WMoO6 (space group Pmm2), -1.5% (001) biaxial strain; DFT (LDA); V/N: 13.4 Å³ per atom
B5P3As2 (space group R3m), +1% (0001) biaxial strain; MACE-MPA-0 (machine-learned potential); V/N: 12.8 Å³ per atom
GeSi7 (space group C2/m); DFT-PBEsol; V/N: 20.4 Å³ per atom
W2TeO9 (space group Cmmm), [100], [001] shear strain component = +4.5%; HSE06@PBE; calculated direct band gap: 3.057 eV
Lu2Hf2O7 pyrochlore; DFT (LDA); calculated direct band gap: 2.581 eV
Al3P2As (space group P3m1), -2.4% (0001) biaxial strain, out-of-plane dimension fixed; DFT-PBEsol; minimum optical phonon frequency ω_min at the Γ point (imaginary modes negative): 69.19 cm^-1; one-third of the trace of the high-frequency dielectric tensor: 8.623
MoSSe (space group P3m1); DFT (LDA); calculated bandgap energy: 0.30 eV [experiment: MoSSe (P3m1): optical gap 1.78 eV (film, 1 layer, 0 K, photoluminescence of the neutral exciton)]
cubic LaAlO3 (space group Pm-3m), uniaxial strain ∥ [110]: -3%; PBE+D4; CBM effective mass: 0.53 m₀
HfSnO4 (space group Cmmm); GW (G0W0@PBE); calculated bandgap energy: 4.05 eV
zinc-blende SiGe (space group F-43m); DFT-PBEsol; crystal density: 3.941 g/cc; average distance from each atom to its closest neighbor: 2.398 Å; a: 5.537 Å; smallest separation between any silicon atom and another atom: 2.398 Å
Mg3FeB8 (space group Cmmm), +1.5% biaxial strain in the (001) plane; PET-OMat-S (machine-learned potential); V/N: 9.2 Å³ per atom
MgAu3 (space group P63/mmc); r2SCAN+SOC; V/N: 17.1 Å³ per atom [experiment: MgAu3 (Cmcm): volume 16.92 Å³/atom (diffraction)]
CaHI, ultrathin sheet, at the lattice parameters of CaHBr; DFT-PBEsol; orientationally averaged effective hole mass (harmonic average): 0.478 m₀
KLaSn2O6 (space group P4/mmm); DFT-PBEsol (remark: doubtful); minimum optical phonon frequency ω_min at the Γ point (imaginary modes negative): 35.57 cm^-1
TiNbN2 (space group P4/mmm); WC (remark: doubtful); mean magnitude of the group velocity on the Fermi surface: 7.459 10⁵ m/s
CoAuSn8 (space group C222); SevenNet-0 (machine-learned potential) (remark: without LO-TO splitting); ω_max(Γ): 161 cm^-1
LiNbO3 (space group P4mm); GW (G0W0@LDA); calculated bandgap energy: 3.71 eV [experiment: LiNbO3 (R3c): band gap 4.0 eV (approximate)]
wurtzite BP; GW (G0W0@PBEsol); calculated bandgap energy: 1.62 eV [experiment: BP (adamantine, F-43m): band gap 2.0 eV (300 K)]
Al4AsP3 (space group P-43m), +1.5% biaxial strain in the (111) plane, other dimensions held; MACE-MPA-0 (machine-learned potential) (remark: without LO-TO splitting); ω_max(Γ): 388 cm^-1
YLiSi (space group P-62m); PET-OMat-S (machine-learned potential); V/N: 20.1 Å³ per atom
Fe4Co3Ni (space group Im-3m), [111] axis strained by +2%, remaining dimensions unchanged; MEAM (force field); strain energy: 5.544 meV per atom; uniaxial stress (+ tensile, − compressive): 7.397 GPa
Na2LiCr6O13 (space group C2/m); PBE+U; V/N: 11.4 Å³ per atom
TiSi2O6 (space group C222); DFT-PBE; maximum first-shell bond length around oxygen: 1.815 Å
V6CoCu (space group P-6m2); DFT-r2SCAN; DOS near EF (about ±0.2 eV): 1.236 states/eV per atom; spin polarization near EF: 21.10 %; largest atomic spin magnetic moment: 1.473 μB
AlPO4 tridymite (space group P63mc); DFT-PBE; a: 5.336 Å; c: 8.706 Å; crystal density: 1.887 g/cc; average distance from each atom to its closest neighbor: 1.564 Å; minimum distance from Al to its nearest neighbors: 1.737 Å; maximum first-shell bond length around aluminum: 1.737 Å [experiment: AlPO4 (berlinite (trigonal), P3121): density 2.62 g/cm³ (from lattice parameters)]
GeSn2N4 (space group P21/m); HSE06@PBE; calculated direct band gap: 1.563 eV
ZrGe2SiO8 (space group Cmmm), +1.6% (001) biaxial strain; revPBE; strain energy: 4.398 meV per atom; average in-plane stress (tensile positive): 4.086 GPa
HfZrN2 (space group C2/m); PET-OMat-S (machine-learned potential); E_form: -1.77 eV/atom
PtCuAl4 (space group Cmmm), at a pressure of 12 GPa; DFT-PBEsol; DOS near EF (about ±0.2 eV): 0.320 states/eV per atom
ZnGaAlSe4 (space group I-4), at a pressure of 1 GPa; HSE06@PBE; calculated direct band gap: 2.960 eV
Li8HfO6 (space group R-3), at 3 GPa; DFT-PBE; calculated direct band gap: 5.903 eV
Cu6AlGe (space group Pmm2); SevenNet-l3i5 (machine-learned potential); V/N: 12.6 Å³ per atom